Simulation summary

At the PET-OMat-S+D3(BJ) (machine-learned potential) level, In<sub>4</sub>PAsSb<sub>2</sub> (space group Pmm2) (+1% biaxial strain parallel to (001)) (remark: without LO-TO splitting) shows a highest Γ-point phonon frequency of 274 1/cm.

According to DFT-r2SCAN, LuRhH6 (space group R-3m) has a bulk elastic modulus of 86 GPa.

In the lab, unstrained Li2O (Fm-3m) shows an optical gap of 6.6 eV (optical absorption). According to DFT-HSE06, Li<sub>2</sub>O (space group Fm-3m) (+0.5% axial strain in the [001] direction) has a calculated VBM–CBM gap of 6.58 eV.

According to HISS, InYGe<sub>2</sub>O<sub>7</sub> (space group C2) (+1% biaxial strain parallel to (001)) has a calculated VBM–CBM gap of 5.70 eV.

At the SevenNet-l3i5 (machine-learned potential) level, Ga<sub>2</sub>InBaGe (space group Imm2) (remark: without LO-TO splitting) shows a highest Γ-point phonon frequency of 146 1/cm.

At the TASK level, SnAgBaNaTe<sub>2</sub>S<sub>2</sub> (space group C2) shows an average electron effective mass of 0.68 m_0.

Experimentally, ZrNiSn (F-43m) has a volume of 18.91 Å³/atom (diffraction). According to AM05, ZrNiSn (space group P63mc) has a volume of 17.9 Å³/atom.

According to rVV10, ReMo3Se8 (space group P-6m2) has a lowest Γ-point phonon frequency excluding acoustic modes (imaginary reported as negative) of 16.15 1/cm.

According to DFT (LDA), GaInSe<sub>3</sub> (space group P2<sub>1</sub>/m) has an average electron effective mass of 0.11 m_0.

According to optB88-vdW, In<sub>2</sub>AgBa (space group R3m) has a volume of 31.2 Å³/atom.

At the PET-OMat-S (machine-learned potential) level, ZnNiPtMg (space group I-4m2) (remark: without LO-TO splitting) shows a highest Γ-point phonon frequency of 306 1/cm.

According to revTPSS, AuTiZr (space group Imma) (remark: doubtful: it includes the strain energy of another functional's geometry) has an enthalpy of formation of -0.33 eV atom⁻¹.

According to DFT-r2SCAN, ordered Mg<sub>0.5</sub>Hg<sub>0.5</sub>Se (space group Pmn2<sub>1</sub>) has a volume of 27.8 Å³/atom.

According to GFN1-xTB (tight binding), ordered InAs<sub>0.8</sub>Sb<sub>0.2</sub> (space group R3m) has a volume of 29.4 Å³/atom.

At the vdW-DF-C09 level, LaGeN<sub>2</sub>F (space group Cmcm) shows a volume of 15.4 Å³/atom.

At the DFT-HSE06 level, HgCd<sub>4</sub>S<sub>4</sub>Te (space group I-4m2) shows a calculated minimum direct band gap of 1.132 eV.

At the DFT-r2SCAN level, ordered LaSn<sub>0.25</sub>Ge<sub>0.75</sub> (space group Cm) shows a unit cell dimension a of 9.405 Å, a length of lattice vector b of 8.412 Å, a unit-cell parameter c of 6.216 Å, a ρ<sub>calc</sub> of 6.513 g/cm³, an average nearest-neighbour interatomic distance of 2.976 Å and an angle β between the conventional lattice vectors a and c of 112.3 degrees.

At the DFT (LDA) level, MoNa<sub>2</sub>Br<sub>6</sub> (space group R-3) (-3% axial strain in the [11-20] direction) shows a magnetization M of 0.22 μ_B/atom.

According to rVV10, InFBrI (space group R3m) (remark: doubtful) has a hole effective mass (harmonic mean over directions) of 0.712 m_0.

At the rVV10 level, Na<sub>2</sub>TeI<sub>6</sub> (space group P-31m) shows a bulk elastic modulus of 12 GPa.

According to PET-OMat-S (machine-learned potential), PtZnCa<sub>2</sub>N (space group P4/mmm) (remark: without LO-TO splitting) has a highest Γ-point phonon frequency of 596 1/cm.

According to DFT-PBEsol, Be2CdHgTe4 (space group I-4) has a lowest Γ-point phonon frequency excluding acoustic modes (imaginary reported as negative) of 39.49 1/cm.

At the DFT-r2SCAN level, HfPdNi2Ge2 (space group P4mm) shows a unit cell dimension a of 3.762 Å, a unit-cell parameter c of 6.210 Å, a ρ<sub>calc</sub> of 10.35 g/cm³, an average nearest-neighbour interatomic distance of 2.459 Å, a min. Pd–1NN distance of 2.546 Å and a longest Pd bond length in the first coordination shell of 3.289 Å.

According to DFT-r2SCAN, CsKRb2Ag4Te4 (space group I4mm) (remark: doubtful) has a mean high-frequency relative permittivity of 5.885 and an orientationally averaged refractive index in the long-wavelength limit of 2.426.